Formula	Space group	measured	Method	G (polycrystalline average) [GPa]	Tensile modulus (isotropic) [GPa]	Poisson's ratio of a randomly oriented polycrystal	Elastic stiffness constant C11 [GPa]	Elastic stiffness constant C12 [GPa]	Elastic stiffness constant C13 [GPa]
body-centered cubic W	-	shear modulus 160.6 GPa (293 K), Young's modulus 400 GPa (bcc), Poisson's ratio 0.28 (polycrystal, 295 K), C11 501 GPa (cubic, single crystal, 293 K), C12 198 GPa (bcc)	r2SCAN	163	419	0.285	561	207	207
dioptase (CuSiO3·H2O)	-	-	BLYP	37.8	98.7	0.305	134	60.9	54.9
PrAlO3	R-3c	-	r²SCANh	127	317	0.249	380	144	101
cubic ZnSe	-	shear modulus 29 GPa (polycrystal, 298 K), Young's modulus 69 GPa, Poisson's ratio 0.28 (zinc blende), C11 80.96 GPa (single crystal), C12 48.8 GPa (298 K)	rev-vdW-DF2	27.1	70.7	0.303	81.9	48.5	48.5